r²SCAN run on MnRh2Zn in Fm-3m finished: bulk elastic modulus = 187 GPa
HSE run on Sr2Li3SbO6 in Fddd finished: calculated bandgap energy = 4.7 eV
r²SCAN run on potassium scandium sulfide (K2Sc6S9) in P-31m, (0001)-oriented surface finished: WF = 2.5 eV
r²SCAN run on CaTiN2 in Cmc21 finished: enthalpy of formation = -1.6 eV/atom
GGA-PBEsol run on sodium titanium oxide (NaTi5O4) in P-3m1, compare: mixture finished: E_g (PBEsol) = 0.00 eV
r²SCAN run on Ga3Tl2Li3K4F18 in P-3m1 finished: D_calc = 4.77 g/cm3, formation energy ΔE_cp relative to the most competing phases = 8 meV per atom, energy of cohesion = 4.17 eV/atom
r²SCAN run on ScCu2Ga intermetallic in P4/mmm finished: G = 25 GPa, Young modulus = 69 GPa
r²SCAN run on hafnium tantalum carbide (Hf3TaC4) in R-3m, dilute Cu solute finished: enthalpy of solution of Cu = 2.31 eV, solution energy of Cu referenced to its chemical potential at saturation = 2.31 eV, relaxation volume of the Cu solute = 9.2 Å3, ΔH_sol(saturation) − ΔH_sol(elemental reference) = 0.00 eV
r²SCAN run on Hf6C5O in C2/m, (1 0 -1)-oriented surface finished: WF = 3.1 eV
r²SCAN run on sodium tantalum nitride (Na3Ta8N12) in P-31m finished: bulk elastic modulus = 195 GPa
r2SCAN+U run on La2MoO6 in C2/c finished: enthalpy of formation = -3.2 eV/atom
r²SCAN run on OsIr2 intermetallic in Cmcm, (0 2 1)-oriented surface finished: E_surf = 2.9 J/m²
r²SCAN run on nickel tin germanide (Ni4SnGe) in P2_1/m finished: enthalpy of formation = -0.2 eV/atom
r2SCAN+U+rVV10 run on nickel vanadium fluoride (NiV2F12) in P2_1 finished: G = 16 GPa, Young modulus = 39 GPa
r2SCAN+U run on Cu2Ni3O2(TeO3)2 in R-3m finished: magnetic moment = 0.0 Bohr magnetons per atom
r²SCAN run on CeSc8Ge2S8 in P2/m finished: enthalpy of formation = -1.9 eV/atom
r2SCAN+rVV10 run on hafnium tin sulfide (HfSn2S6) in P-31m finished: ionisation energy of a hydrogen-like donor = 51.6 meV, hydrogenic donor radius = 8.5 Å, static permittivity ε_s in the screened Coulomb potential of a point charge = 17.2
DD-r2SCANH with spin-orbit coupling run on gallium fluoride (Ga3F8) in Cc finished: calculated bandgap energy = 1.4 eV
r²SCAN run on barium strontium cerium oxide (BaSrCeO4) in Pnma, (0 0 1)-oriented surface finished: VBM depth below vacuum = 4.6 eV
r2SCAN+rVV10 run on Ga6La4IF in R3m finished: mean specific surface energy of the Wulff polyhedron = 0.64 J/m², percentage of total facet area from the dominant form in the equilibrium morphology = 58 %, flatness of the equilibrium crystal shape = 3.11, elongation of the equilibrium crystal shape = 1, particle sphericity from the Wulff construction = 0.75, formation energy of a 5 nm nanoparticle = -1.153 eV/atom
HSE run on orthorhombic TaNaO3 in Pnma finished: magnetic moment = 0.0 Bohr magnetons per atom
r²SCAN run on Ba3V6O19 in P1 finished: G = 20 GPa, Young modulus = 52 GPa
r2SCANh run on cadmium telluride (CdTe2) in Pa-3 finished: calculated E_g^dir = 1.45 eV, D_calc = 6.51 g/cm3, formation energy ΔE_cp relative to the most competing phases = 65 meV per atom
r²SCAN run on LaRu2Ge2 in I4/mmm finished: atomic volume = 19 Å³/atom
r²SCAN run on iron zinc carbide (Fe3ZnC) in R-3m, (01-12)-oriented surface finished: E_surf = 2.5 J/m²
r2SCAN+rVV10 run on bismuth telluride (Bi2Te3) in Fddd finished: atomic volume = 36 Å³/atom [expt.: Bi2Te3 (R-3m): volume 33.95 Å³/atom (diffraction)]
r2SCANh run on Zr3GeO7 in C2/c finished: calculated E_g^dir = 3.52 eV, bandgap calculated with spin–orbit coupling (SOC) = 3.43 eV, D_calc = 5.48 g/cm3, formation energy ΔE_cp relative to the most competing phases = 48 meV per atom
r²SCAN run on Ag3Sc2V3O12 in Ia-3d, (110) surface finished: E_surf = 1.4 J/m²
r2SCAN+U run on Ti22WO48 in P2/m finished: D_calc = 4.40 g/cm3, formation energy ΔE_cp relative to the most competing phases = 58 meV per atom, electronic density of states at the Fermi level N(E_F) = 0.16 per eV per atom
r2SCAN+rVV10 run on BiLi2SbSe4 in R-3m finished: bulk elastic modulus = 44 GPa
r2SCAN+rVV10 run on Mg2Ca7Sb2Te6 in R-3m, (01-12)-oriented surface (remark: may be polar) finished: E_surf = 0.5 J/m²
r2SCAN+rVV10 run on ZnN6 in C2 finished: D_calc = 2.62 g/cm3, formation energy ΔE_cp relative to the most competing phases = 405 meV per atom, energy of cohesion = 4.00 eV/atom